GGA-PBEsol predicts that LiCu3TiTe4 (space group P-43m) has a volume of 24.1 Å³/atom.

r²SCAN gives Ag2CdZn3AlGaS8 (space group P1) a volume of 21.2 Å³/atom.

GGA-PBEsol gives AlB4N5 (space group I-4m2) (uniaxially strained by -2% along [110]) a volume of 6.6 Å³/atom.

HISS gives BaMgAg2Al (space group I-4m2) a volume of 25.7 Å³/atom.

r²SCAN predicts that Mn3FeNi2 (space group P4/mmm) (-3% (110) biaxial strain) has a volume of 11.7 Å³/atom.

r²SCAN gives KCaP (space group P4/nmm) a volume of 27.0 Å³/atom.

OFR2 predicts that K2NaIrH6 (space group Fm-3m) has a volume of 12.6 Å³/atom.

BLYP predicts that β-mercury sulfide (space group F-43m) has a volume of 29.1 Å³/atom. Experimentally, it has a volume of 25.05 Å³/atom (diffraction).